formula, symmetry, system, expt., functional, volume [Å³/atom]
K6AsBi, P-6m2, +1% biaxial strain in the (10-10) plane, -, SevenNet-l3i5 (machine-learned potential), 43.4
Sn₄Mn₆ScGe₂, P6/mmm, -, -, PBE, 16.2
Bi₅As₄Te, Immm, -, -, PBEsol, 27.6
AuPd₂Te₆, P-31m, +2.4% biaxial strain in the (0001) plane, -, r2SCAN+rVV10, 25.4
tetradymite-type Bi2Te2Se, R-3m, -0.75% uniaxial strain along [1-100], -, HSE06+D3, 32.5
tin dioxide, Fd-3m, -2.4% uniaxial strain along [110], unstrained SnO2 (P42/mnm): volume = 11.92 Å³/atom (diffraction), r2SCAN, 14.7
Ag₄SiGeS₆, P1, -, -, AM05, 21.3
NiAl, C2/m, -, NiAl (Pm-3m): volume = 11.96 Å³/atom (diffraction), SevenNet-0 (machine-learned potential), 13.0
Ni₃Zr₂, Cmce, -, -, OFR2, 15.0
ZrHf₃O₈, P-4m2, -3% biaxial strain in the (110) plane, -, optB88-vdW, 10.8
C14H10Br2, P21/c, -, "volume = 11.83 Å³/atom (293 K, diffraction)", r2SCAN+D3(BJ), 11.1
GeSnTe₂, P4/mmm, -, -, PET-OMat-S (machine-learned potential), 30.1
platinum difluoride, Pa-3, -, -, PBEsol, 12.8
FeCs₂BrF₆, I4/mmm, -2.4% uniaxial strain along [110], -, LDA+U, 18.0
GaIn₄Sb₅, R-3m, -, -, r2SCAN, 27.3
CdTi₂I₄, C2/m, -, -, r2SCAN, 35.5
methylammonium hexafluorosilicate, C2/c, -, -, PET-OMat-S+D3(BJ) (machine-learned potential), 9.3
In2Te3, Cmc21, +1% biaxial strain in the (001) plane, unstrained In2Te3 (F-43m): volume = 35.18 Å³/atom (diffraction), PET-MAD-S 1.6+D3(BJ) (machine-learned potential), 34.1
Sn₄AgAu, C2/m, -, -, PET-OMat-S (machine-learned potential), 25.3
Sn₃Zn₄SiP₈, C2, -, -, PET-MAD-S 1.6 (machine-learned potential), 21.7
AuPF₆, Fm-3m, -, -, vdW-DF3-opt1, 17.4
GaLuO₃, P6₃/mmc, -, -, PBEsol, 11.9
SnTlCsF₆, P312, -, -, SevenNet-l3i5 (machine-learned potential), 24.6
calcium hydride, Fm-3m, -, "CaH2 (Pnma): volume = 12.25 Å³/atom (150 K, diffraction)", SevenNet-l3i5 (machine-learned potential), 13.3